Simulation summary

* MgS (No. 156): HSE volume 22.6 Å3/atom [observed: MgS (Fm-3m): volume = 17.61 Å³/atom (diffraction)]
* L12 TiIr3, at 4 GPa: WC volume 14.0 Å3/atom [observed: TiIr3 (Pm-3m) at ambient pressure: volume = 14.21 Å³/atom (diffraction)]
* TiV2W (No. 71), -1% biaxial strain in the (100) plane: MACE-MPA-0 (machine-learned potential) volume 14.8 Å3/atom
* CdHg3Se2Te2 (R3m), at 2 GPa: SevenNet-0 (machine-learned potential) volume 32.0 Å3/atom
* skippenite (Bi2Se2Te) (No. 166): BEEF-vdW volume 34.1 Å3/atom [observed: volume = 29.43 Å³/atom (diffraction)]
* MgTi2O4 (Cmcm), +3% biaxial strain in the (001) plane: GGA-PBEsol volume 10.0 Å3/atom
* Cd2Hg4Se3S3 (No. 1): Stillinger-Weber (force field) volume 26.5 Å3/atom
* AlNF (No. 12): r2SCAN+rVV10 volume 20.2 Å3/atom
* Nb8Au (No. 139), +1% biaxial strain in the (001) plane: GFN1-xTB (tight binding) volume 18.2 Å3/atom
* HfMo2Si3C6 (P3m1): GGA-PBEsol volume 11.9 Å3/atom
* Au3Al (No. 139): GGA-PBEsol volume 16.4 Å3/atom
* Zr4MoIr3 (No. 139): r²SCAN volume 17.9 Å3/atom
* Mg2NbN3 (No. 15): GGA-PBEsol volume 12.2 Å3/atom
* chalcopyrite CuGaTe2 (No. 122), +3% uniaxial strain along [100]: r²SCAN volume 27.6 Å3/atom
* Co5Ni3 (No. 65), +1.5% uniaxial strain along [100]: PET-OMat-S (machine-learned potential) volume 10.9 Å3/atom
* LaLuN2 (No. 123): r²SCAN volume 16.2 Å3/atom
* Pb2C (Fm-3m): GGA-PBEsol volume 22.6 Å3/atom
* La6Co2Pd (P-31m): r²SCAN volume 33.1 Å3/atom
* CuAsSe4 (No. 109): GGA-PBEsol volume 21.8 Å3/atom
* Sr2Mg5Si3 (No. 99): r²SCAN volume 23.9 Å3/atom
* MgGeO3 (P21/m), at 1 GPa: PET-MAD-S 1.6+D3(BJ) (machine-learned potential) volume 11.7 Å3/atom [observed: MgGeO3 (C2/c) at ambient pressure: volume = 10.88 Å³/atom (293 K, diffraction)]
* GaAlPAs (No. 25), +1.5% biaxial strain in the (100) plane: GGA-PBEsol volume 22.0 Å3/atom
* SrZnO2 (No. 166), -1% biaxial strain in the (10-10) plane: MACE-MPA-0 (machine-learned potential) volume 19.2 Å3/atom [observed: unstrained SrZnO2 (Pnma): volume = 13.90 Å³/atom (diffraction)]
* LuInTe3 (No. 36): r2SCAN+D3(BJ) volume 35.0 Å3/atom